Computed values

mTASK run on Sr2CN2F2 (P-3m1) finished: computed VBM–CBM gap = 7.45 eV
HSE06 run on Pt6Ag3Ni2Co (Pm, monoclinic) finished: magnetization M = 0.53 Bohr magnetons per atom
PBEsol run on VBaP2 (P4/nmm, tetragonal) finished: volume = 22.9 Å^3/atom
LDA run on GaIn2Sc9N3 (P-3m1, trigonal) finished: electronic DOS in a window of about ±0.4 eV centered on the Fermi energy = 0.459 states/eV per atom
PBEsol run on HfCdGa2 (P4/mmm) finished: elastic Debye temperature θD = 290.4 K
PBEsol run on magnesium metagermanate (R32, rhombohedral) finished: conduction-band effective mass = 0.30 m_0
GW (G₀W₀@r²SCAN) run on ZnMg3CsPAs2 (Pmm2, orthorhombic), (010) in-plane biaxial strain of -1% finished: computed VBM–CBM gap = 1.90 eV
non-SCC DFTB+LJ (tight binding) run on C22H18B2 (P21/c, monoclinic), at 2 gigapascals finished: conduction-band effective mass = 8.09 m_0
PBEsol run on potassium uranate (I4/mmm, tetragonal), (100) in-plane biaxial strain of +3% finished: volume = 18.5 Å^3/atom [expt.: unstrained K2UO4 (I4/mmm): volume 17.62 Å³/atom (diffraction)]
PBEsol run on Pt4Mg2B (Cmmm, orthorhombic), at 6 gigapascals finished: computed VBM–CBM gap = 0.00 eV
rVV10 run on C14H8Se2 (P21/c, monoclinic), (100) in-plane biaxial strain of -1% finished: conduction-band effective mass = 2.06 m_0
PBEsol+DMFT run on Ni3Mn3Y5Mg (Imm2, orthorhombic), in the unit cell of MgSc5Mn3Ni3 finished: highest long-lived on-site d-electron moment in the paramagnetic (PM) phase = 2.498 μB, maximum short-time (τ = 0) d-shell moment = 2.875 μB
SevenNet-l3i5 (machine-learned potential) run on CuZnP2O7 (C2/c) finished: heat of formation = -1.76 eV per atom
LDA run on Sn4SbAs2 (P1, triclinic) finished: electronic DOS in a window of about ±0.4 eV centered on the Fermi energy = 0.372 states/eV per atom
LDA run on CaMn2Sb2 (P-3m1) (remark: not the ground state) finished: electronic DOS in a window of about ±0.2 eV centered on the Fermi energy = 1.125 states/eV per atom, electron spin polarization in an energy window around EF = -35.23 %, largest single-site spin moment (m_max) = 2.662 μB, magnetocrystalline anisotropy energy (positive for an easy axis) = -0.188 meV atom⁻¹, magnetocrystalline anisotropy energy density (positive for an easy axis) = -1.312 MJ/m³, local orbital moment on the most magnetic species = 0.056 μB [expt.: ordered moment 2.8 μB (trigonal CaAl2Si2-type, for Mn, neutron diffraction)]
MACE-MPA-0 (machine-learned potential) run on NbTaLa2O8 (P2, monoclinic), under +0.75% shear between [100] and [010] finished: energy difference ΔE with respect to the unstrained lattice = 0.126 meV atom⁻¹, τ_shear = 0.381 GPa